Simulation summary

Sc2C (10-10) (space group P-3m1), 5.7-Å-thick slab; hybrid DFT (HSE06); calculated bandgap 0.00 eV
In5GaN6 (space group P2), Sn_{In} (site 2 of 3), 1/10 substitution; SG4; substitution energy 0.16 eV
chalcopyrite CuInSe2 (space group I-42d), Pd_{In}, 1/8 substitution; DFT (r2SCAN); length of lattice vector a 5.805 Å; c lattice constant 11.46 Å; average distance from the dopant site to its 4 nearest neighbors 2.488 Å; change in average atomic volume -1.797 %
Zr7TaHg8 (space group C2/m), two solute atoms far from each other; r²SCAN+rVV10 (remark: doubtful: it includes the strain energy of another functional's geometry); E_int of the pair (< 0 for attraction) -0.030 eV
ZrTiAg, (100)-oriented film, approximately 9 Å thick, with Hg on the outermost Ag sites; hybrid DFT (HSE06); workfunction 3.61 eV
ZrCuAl2 (space group P4/mmm); DFT (PBEsol); DOS near EF (about ±0.4 eV) 0.408 states/eV per atom
Fe2PtNi4 (space group Cm); r²SCAN+rVV10 (remark: doubtful: it includes the strain energy of another functional's geometry); E_f -0.11 eV atom⁻¹
Pd4Ag5 (space group C2/m), In_{Pd} (next to 8 Ag and 4 Pd), 1/16 substitution; SG4; DOS near EF (about ±0.4 eV) 0.423 states/eV per atom
In2Te3 (space group P1), Al substituting for In (4-fold site), 1 in 14; HSE06+D3(BJ) (remark: doubtful: the cells may differ in a second way, such as a distortion that only some of them made, so their differences needn't come from the stated change); calculated largest gap near EF 1.203 eV; calculated HOMO-LUMO gap 1.203 eV [observed: undoped In2Te3 (sphalerite, high-temperature, F-43m): band gap = 1.0 eV (298 K, approximate)]
In3SeF7, neutral F vacancy (site 1 of 3) in a sheet, 33-atom cell; DFT (r2SCAN) (remark: doubtful: the moment doesn't fit the electron count, so bands are partly filled on this k-mesh); net spin magnetic moment per cell 0.500 μ_B; largest local magnetic moment (spin contribution) 0.029 μ_B
Cd5ZnTe6 (10-10) (space group P31m), 20.4-Å-thick slab; DFT (PBEsol); electron affinity 4.03 eV
NiSi (space group Pmmn), Zn substituting for Si, 1 in 16; AM05 (remark: doubtful: it includes the strain energy of another functional's geometry); substitution energy 0.54 eV
MgAu8Ga2 (space group P-1), neutral Ga_{i}, 33 atoms/cell; hybrid DFT (HSE06); DOS near EF (about ±0.4 eV) 0.232 states/eV per atom
TaRu2Ge (100) (space group I4/mmm), 4.1-Å-thick slab; DFT (r2SCAN); workfunction 4.32 eV
BaMg2Ag2Ga2 (10-11) (space group R-3m), 11.6-Å-thick slab; r²SCAN+SOC (remark: doubtful: it includes the strain energy of another functional's geometry); surface energy 0.97 J/m²
Bi3AsTe3 (space group P2_1/m); DFT (LDA) (remark: doubtful: it includes the strain energy of another functional's geometry); E_f -0.06 eV atom⁻¹
CaCl2-type PtO2, Ga_{Pt}, 1/8 substitution; DFT (LDA) (remark: doubtful); net spin magnetic moment per cell 0.003 μ_B; largest local magnetic moment (spin contribution) 0.000 μ_B
RhCo5Ni2 (100) (space group Pmmn), 4.0-Å-thick slab; DFT (PBEsol); average nearest-neighbor distance 2.382 Å; slab thickness d between the centres of the outermost atoms 2.249 Å; closest atom–atom distance 2.353 Å
CdZn2S3 (space group R3m), (11-20) surface, 7.8 Å film; HISS; calculated direct gap Eg,dir 3.764 eV
As14Au2Te19 (space group P1), middle dopant–dopant configuration; rVV10 (remark: doubtful: the cells may differ in a second way, such as a distortion that only some of them made, so their differences needn't come from the stated change); E_int of the pair (< 0 for attraction) -0.285 eV
Cs2ZrO3 (space group Cmcm), Ta substituting for Zr, 1 in 6; DFT (r2SCAN) (remark: doubtful); substitution energy 2.57 eV
CuAlBr4 (space group P-42c), Sn substituting for Al, 1 in 4; DFT (LDA); calculated largest gap near EF 1.759 eV; calculated HOMO-LUMO gap 0.000 eV [observed: undoped CuAlBr4 (P-42c): optical gap = 4.39 eV (powder, diffuse reflectance onset)]
Rh3Pt7 (space group C2/m); DFT (r2SCAN); closest atom–atom distance 2.723 Å
BiAsSe3 (space group R3m); rVV10; frequency of the lowest Γ-point optical mode (negative values denote imaginary frequencies) 32.25 cm-1